Simulation summary

With DFT (PBEsol), we obtain for CuTlTe2 (space group I-42d, #122) (-0.5% isotropic strain within the (001) plane) (remark: without LO-TO splitting) a highest zone-center phonon frequency of 185 cm-1.
Calculations on Co4PtAl5 (space group P4/mmm) with MACE-MPA-0 (machine-learned potential) (remark: without LO-TO splitting) yield a highest zone-center phonon frequency of 362 cm-1.
With r2SCAN meta-GGA, we obtain for Nb4N5 (space group I4/m) (-0.75% uniaxial strain along [100]) (remark: without LO-TO splitting) a highest zone-center phonon frequency of 669 cm-1.
With DFT (PBEsol), we obtain for GaAlB2N4 (space group Amm2, #38) (+1.6% isotropic strain within the (001) plane) (remark: without LO-TO splitting) a highest zone-center phonon frequency of 919 cm-1.
Calculations on CdS (space group P63mc, #186) (at 10 GPa) with DFT (PBEsol) (remark: without LO-TO splitting) yield a highest zone-center phonon frequency of 353 cm-1. In experiments on CdS (F-43m), the highest zone-centre phonon is 246 cm⁻¹ (film, 4.1 nm, 100 K, in situ resonant Raman).
With DFT (PBEsol), we obtain for beta′-MoO3 (remark: without LO-TO splitting) a highest zone-center phonon frequency of 1018 cm-1. In experiments on MoO3 (orthorhombic alpha, Pnma), the highest zone-centre phonon is 996 cm⁻¹ (300 K, micro-Raman).
With r2SCAN meta-GGA, we obtain for LiAg4Br5 (space group I4/m) (remark: without LO-TO splitting) a highest zone-center phonon frequency of 179 cm-1.
With PET-OMat-S (machine-learned potential), we obtain for YLaAl4 (space group F-43m, #216) (remark: without LO-TO splitting) a highest zone-center phonon frequency of 347 cm-1.
Calculations on Ni3C (space group R-3c) (-1% biaxial strain in the (10-10) plane) with PET-OMAD-S (machine-learned potential) (remark: without LO-TO splitting) yield a highest zone-center phonon frequency of 719 cm-1.
Calculations on YRuGa5 (space group P4/mmm, #123) with HSE06 hybrid DFT (remark: without LO-TO splitting) yield a highest zone-center phonon frequency of 259 cm-1.
Calculations on Fe3PbSn2 (space group P6/mmm, #191) with HSE06 hybrid DFT (remark: not the ground state; doubtful; without LO-TO splitting) yield a highest zone-center phonon frequency of 243 cm-1.
With r2SCAN+D3(BJ)-ATM, we obtain for Cd4SnSiO8 (space group I-4) (on the lattice of Zn4SnSiO8) (remark: without LO-TO splitting) a highest zone-center phonon frequency of 904 cm-1.
With r2SCAN meta-GGA, we obtain for Ag2Sc2S3Se (space group C2, #5) (+2% isotropic strain within the (001) plane) (remark: without LO-TO splitting) a highest zone-center phonon frequency of 344 cm-1.
With r2SCAN meta-GGA, we obtain for CaMgHf2O6 (space group Imm2, #44) (remark: without LO-TO splitting) a highest zone-center phonon frequency of 808 cm-1.
Calculations on RhPdZnAl (space group P4mm, #99) (under uniaxial strain of +3% in the [110] direction) with HSE06 hybrid DFT (remark: without LO-TO splitting) yield a highest zone-center phonon frequency of 329 cm-1.
With DFT (PBEsol), we obtain for SrNiSi (space group P4/nmm, #129) (-0.5% isotropic strain within the (001) plane) (remark: without LO-TO splitting) a highest zone-center phonon frequency of 363 cm-1.
With MACE-MPA-0 (machine-learned potential), we obtain for AuScS2 (space group R-3m, #166) (remark: without LO-TO splitting) a highest zone-center phonon frequency of 401 cm-1.
With r2SCAN meta-GGA, we obtain for ZrPtO4 (space group I41md) (remark: without LO-TO splitting) a highest zone-center phonon frequency of 765 cm-1.
Calculations on Y2LuAlO6 (space group R-3, #148) with SevenNet-l3i5+D3(BJ) (machine-learned potential) (remark: without LO-TO splitting) yield a highest zone-center phonon frequency of 684 cm-1.
Calculations on KZrSbO5 (space group C2/c, #15) (lattice fixed to that of KZrPO5) with r2SCAN meta-GGA (remark: without LO-TO splitting) yield a highest zone-center phonon frequency of 916 cm-1.
Calculations on LuPtP (space group P-6m2, #187) with PET-OMAD-S (machine-learned potential) (remark: without LO-TO splitting) yield a highest zone-center phonon frequency of 330 cm-1.
Calculations on Rh3CuAl4 (space group P4/mmm) with optPBE-vdW (remark: without LO-TO splitting) yield a highest zone-center phonon frequency of 376 cm-1.
Calculations on In4GaN5 (space group I-4, #82) with PET-MAD-S 1.6 (machine-learned potential) (remark: without LO-TO splitting) yield a highest zone-center phonon frequency of 614 cm-1.
Calculations on B2 MnPd (+1% isotropic strain within the (110) plane) with r2SCAN meta-GGA (remark: not the ground state; without LO-TO splitting) yield a highest zone-center phonon frequency of 209 cm-1.